With HSE06, we obtain for the (100) surface of Mo5Ag [C2/m] (7.7 Å film) (remark: doubtful: it includes the strain energy of another functional's geometry) a surface energy per unit area of 2.73 J/m^2.
Calculations on a slab cut parallel to the (110) plane of Mg1 Sc1 Zr2 (around 9 angstroms thick, outermost magnesium swapped out for lithium) with PBEsol yield a WF of 3.47 eV.
Calculations on an In substitutional on Cd (next to 1 S, 2 Se and 1 Te) in ordered CdS0.2Se0.2Te0.6 [P1, No. 1] (1 out of 15) with r2SCAN+SOC (remark: doubtful: it includes the strain energy of another functional's geometry) yield an energy of substitution of 0.95 eV.
With PBEsol, we obtain for the (100) surface of NbAu4 [I4/m] (9.6 Å film) a density of states N(E) averaged over approximately E_F ± 0.2 eV of 0.791 states/eV per atom.
Calculations on ordered LiBaP0.5Sb0.5(11-20) surface [P-6m2, No. 187] (9.4 Å thin film) with SCAN+rVV10 yield an ionization potential of 3.06 eV.
Calculations on Au3 Cu1(100) surface [Pmmn, No. 59] (11.6 Å thin film) with r²SCAN (remark: doubtful) yield a density of states N(E) averaged over approximately E_F ± 0.2 eV of 0.293 states/eV per atom.
With MGGAC, we obtain for Ga substituting for Cd (next to 4 Se) in Cd3Se2Te [P31m] (1 in 18) a calculated largest gap near E_F of 1.361 eV and a calculated energy gap between occupied and unoccupied states of 0.000 eV.
With PBEsol, we obtain for ordered BeSe0.5Te0.5(110) surface [I-42d, No. 122] (11.4 Å thin film) a surface energy per unit area of 0.55 J/m^2.
Calculations on Al4 Ni1 Rh3 [P4/mmm, No. 123] with LDA yield a calculated band gap of 0.00 eV.
When K2HN3C3O3 (Cmcm) is measured, the optical gap is 4.94 eV (UV absorption cut-off edge). Calculations on K2HN3C3O3 [Cmcm] with LDA yield a calculated largest gap near E_F of 4.459 eV and a calculated energy gap between occupied and unoccupied states of 4.459 eV.
Calculations on a Zr substitutional on Y in K1 S4 Si1 Y1 [P21, No. 4] (1 out of 4) with SOGGA11-X yield a calculated energy gap between occupied and unoccupied states of 3.353 eV, a net μ_spin per cell of 1 μ_B and a maximum atom-resolved spin moment of 0.657 μ_B.
Calculations on Li1 S1 Sb1(010) surface [P21/m, No. 11] (19.6 Å thin film) with N12 (remark: doubtful: the cells may differ in a second way, such as a distortion that only some of them made, so their differences needn't come from the stated change) yield a surface energy per unit area of 0.37 J/m^2.